First-principles data

NbSiC2 (P6_3mc), neutral vacancy on the Nb sublattice (V_Nb), 32-atom cell by DFT-PBE => density of states within about 0.4 eV of the Fermi level 0.280 states/eV per atom
nickel diantimonide (NiSb2) (Pnnm), (010) surface plane, 6.3 Å film by DFT (LDA) (remark: doubtful: it includes the strain energy of another functional's geometry) => surface energy 1.10 J/m2
Ga2SeS (P63mc), sheet, 2 layers by PBE+D3(BJ) => mean distance to the nearest neighbour 2.419 Å, height between the outermost atoms 12.62 Å, mean spacing of the layers 7.879 Å
SnPbSi2S6 (R3) by PET-OMAD-S (machine-learned potential) (remark: doubtful: the cell and its end members may not have kept one structure) => energy of mixing from PbSiS3 and SnSiS3 in the R3c structure 0.035 meV/atom
W3S4Se2 (Cm) by PBE+D3(BJ) => lattice constant a 5.536 Å, lattice constant b 9.588 Å, lattice constant c 6.434 Å, density 8.499 g/cm³, mean distance to the nearest neighbour 2.434 Å, β of the conventional cell 106.6 °
GePb2SiC3Sn (P1) by DFT-PBEsol => energy of mixing from GeSi3C3Sn and GePb3C3Sn in the Cm structure -7.166 meV/atom
Ba2ScTaO6 (Amm2), P substituting for O (next to 2 Ta), 8.33% P by RPBE => net spin moment of the cell 0.938 μB, largest spin moment on one atom 0.306 μB
BiSbS2Br2 (Pmn2_1) by PBE+D3(BJ) => volume 26.4 Å³/atom
m-lithium zirconate (010) surface, 9.1 Å film by DFT-PBE => mean distance to the nearest neighbour 1.939 Å, distance between the film's outermost nuclei 7.980 Å, shortest distance between two atoms 1.910 Å
ferroelectric orthorhombic hafnium oxide (100) surface, 7.9 Å film by HSE06@PBE => calculated band gap 5.86 eV; vs experiment: bulk HfO2 (phase not stated): band gap = 5.5 eV
6R-lead iodide (R-3m), freestanding sheet, 3 layers by PET-OMAD-S+D3(BJ) (machine-learned potential) => cleavage energy 0.35 J/m2
In6TeSSe4 (Cm), freestanding sheet, 1 layer by DFT (LDA) (remark: doubtful: it includes the strain energy of another functional's geometry) => formation energy -0.44 eV/atom
In2TeSe (P4/mmm) by DFT-r2SCAN => formation energy -0.45 eV/atom
magnesium tin nitride (MgSnN2) (P3m1), (11-20) surface plane, 6.8 Å film by DFT-HSE06 => calculated band gap 1.41 eV; vs experiment: bulk MgSnN2 (alloy, Fm-3m): band gap = 2.3 eV
WMoSe4 (Pmma), freestanding sheet, 4 layers by HSE06@PBE => calculated band gap 1.36 eV; vs experiment: Mo0.5W0.5Se2 (monolayer, P63/mmc): optical gap = 1.57 eV (monolayer, 300 K, photoluminescence)
Al6Se5S (Cm), neutral Se interstitial, 36-atom cell, from the pure elements by r2SCAN+D3(BJ)-ATM (remark: doubtful: it includes the strain energy of another functional's geometry) => formation energy -0.39 eV
ST12 germanium (001) surface, 10.5 Å film, hydrogen-capped by HSE06@PBE => ionization energy 5.31 eV
dihafnium sulfide (Hf2S) (P6_3/mmc), (10-10) surface plane, 8.8 Å film by PET-OMAD-S (machine-learned potential) => surface energy 1.97 J/m2
TiV3Al2C2 (P3m1), substitutional Cd impurity at the Al site (Cd_Al) (next to 6 Al and 6 V), 1 in 8 by DFT-r2SCAN => substitution energy 1.14 eV
InGaAl4As6 (P2), neutral Ga self-interstitial (Ga_i), 24-atom cell, from the pure elements by DFT-PBEsol (remark: doubtful) => formation energy 2.47 eV
MgCdHgTe3 (010) surface (Imm2), 4.6 Å film by HSE06@PBE => calculated smallest direct gap 2.380 eV
NiCu2 (Fm-3m), substitutional Pt impurity at the Ni site (Pt_Ni), 1 in 8 by DFT (LDA) => substitution energy -0.28 eV
WMoSe2Te2 (P-6m2), neutral Mo-on-W antisite defect (Mo_W), under -0.75% of biaxial strain in the (0001) plane (on the ordered crystal's own axes), 24-atom cell, from the pure elements by r2SCAN+rVV10 (remark: doubtful: it includes the strain energy of another functional's geometry) => formation energy -0.68 eV
MgCd2Zn3Se6 (P31m) by DFT-HSE06 (remark: doubtful: it includes the strain energy of another functional's geometry) => energy of mixing from MgZnSe2 and CdZnSe2 in the P3m1 structure -0.619 meV/atom